{"compound": "Au5V", "space_group": "P2/m", "system": "under biaxial strain of -0.75% in the (001) plane", "method": "optB88-vdW", "magnetic moment [μB/atom]": 0.0}
{"compound": "GaCoMn2", "space_group": "F-43m", "method": "HSE06", "remark": "doubtful: the run may have ended in a false, metastable or unconverged electronic or spin state", "magnetic moment [μB/atom]": 2.5, "expt.": "net moment = 0.512 μB/atom (at 2 K, by magnetometry, on a single crystal)"}
{"compound": "FeTi3Co4", "space_group": "Im-3m", "method": "HSE06", "magnetic moment [μB/atom]": 1.0}
{"compound": "ZnCo", "space_group": "Pm-3m", "method": "LAK", "remark": "doubtful", "magnetic moment [μB/atom]": 0.8}
{"compound": "VSe2", "space_group": "R-3m", "method": "r2SCAN+D3(BJ)", "magnetic moment [μB/atom]": 0.4}
{"compound": "GaCoCuSc", "space_group": "F-43m", "system": "keeping the ScIrCoGa lattice", "method": "PBEsol+SOC", "magnetic moment [μB/atom]": 0.0}
{"compound": "PbZnCo2", "space_group": "Immm", "method": "PBEsol", "magnetic moment [μB/atom]": 0.2}
{"compound": "LiRuF6", "space_group": "P312", "method": "MS2", "magnetic moment [μB/atom]": 0.4}
{"compound": "Eu2O2Se", "space_group": "P-3m1", "system": "-2% uniaxial strain along [11-20]", "method": "HSE06", "magnetic moment [μB/atom]": 2.4}
{"compound": "ScFe2VN", "space_group": "P4/mmm", "method": "r2SCAN+SOC", "magnetic moment [μB/atom]": 0.2}
{"compound": "barium monoferrite (Fe2BaS4)", "method": "TASK", "magnetic moment [μB/atom]": 0.0}
{"compound": "PbNiF6", "space_group": "R-3", "method": "AK13", "magnetic moment [μB/atom]": 0.2}